Calculated properties

According to GGA-PBE, tetragonal GeMgO3 (I4/mcm) (pressurized to 2.5 GPa) has a theoretical smallest direct gap of 2.363 eV. Experimentally, GeMgO3 (Pbca) at ambient pressure has an optical gap of 5.68 eV (polycrystal, 295 K, diffuse reflectance). According to RPBE, tetragonal ordered Cd0.5Zn0.5O (P4/mmm) has a formation energy of -1.2 eV per atom. At the GGA-PBE level, TiNbSi2 (Pmmm) (+3% uniaxial strain along [010], other dimensions held) shows a density of states within about 0.2 eV of the Fermi level of 0.613 states/eV per atom, a mean Fermi velocity of 4.471 10⁵ m/s, an energy relative to the unstrained cell of 10.95 meV/atom and a uniaxial stress, positive in tension of 7.150 GPa. At the r²SCAN level, spinel CoCr2O4 (Fd-3m) shows a lattice constant a of 8.324 Å, a density of 5.226 g/cm³ and a mean distance to the nearest neighbour of 1.971 Å. Experiment gives it a = 8.332 Å (powder) and a density of 5.26 g/cm³ (spinel, X-ray density). At the PBE+D3(BJ) level, CuGaBr4 (C2/m) (-1% uniaxial strain along [010]) (remark: doubtful) shows a uniaxial stress, positive in tension of -0.547 GPa. At the PET-OMat-S (machine-learned potential) level, B20 GeRu (P2_13) shows a formation energy of -0.2 eV per atom. According to GGA-PBE, hexagonal MoN (P6_3/mmc) ((10-10) biaxial strain, ε = +0.8%) has a lattice constant c of 11.49 Å, a density of 8.953 g/cm³, a mean distance to the nearest neighbour of 2.168 Å, a shortest distance from Mo to its first shell of neighbours of 2.150 Å, a longest distance from Mo to its first shell of neighbours of 2.226 Å and a strain normal to the (10-10) plane of -0.526 %. In the lab, unstrained MoN (hexagonal) shows a density of 9.18 g/cm³ (theoretical density). According to PET-MAD-S 1.6 (machine-learned potential), trigonal ordered InP0.5Sb0.5 (P3m1) has a bulk modulus of 51 GPa. According to mBJ, MgZnGe2O6 (R3) has a mean electron effective mass of 0.38 electron masses. At the r2SCAN+D3(BJ) level, tetragonal BaO6SrTi2 (P4mm) (+2.4% axial strain in the [100] direction) shows a volume of 12 Å³ per atom. According to rev-vdW-DF2, monoclinic Ge3Se3SnTe (Pm) (remark: doubtful) has a mean electron effective mass of 0.25 electron masses. According to r2SCAN+D3(BJ), cubic Ca2O6SiTi (Fm-3m) (remark: doubtful) has a hole mass (harmonic mean over directions) of 1.046 m_e.